Simulation summary

HSE06 gives MgIn8(001) surface (#139) (4.9 Å thin film) a density of states within about 0.2 eV of the Fermi level of 0.599 states/eV per atom.
LDA gives MnNi2(001) surface (#141) (16.2 Å thin film) a density of states within about 0.2 eV of the Fermi level of 1.085 states/eV per atom, a spin polarisation near the Fermi level of 38.10 % and a largest spin moment on one atom of 3.543 μB.
HSE06 predicts that the (110) surface of V4MoPt5 (P4/mmm) (5.7 Å film) has a density of states within about 0.2 eV of the Fermi level of 0.813 states/eV per atom.
In experiments on CaCo2As2 (I4/mmm), the ordered moment is 0.37 μB (for Co, 10 K, saturation magnetisation). PBEsol gives CaCo2As2 (#129) a density of states within about 0.2 eV of the Fermi level of 0.617 states/eV per atom, a spin polarisation near the Fermi level of 10.83 % and a largest spin moment on one atom of 0.528 μB.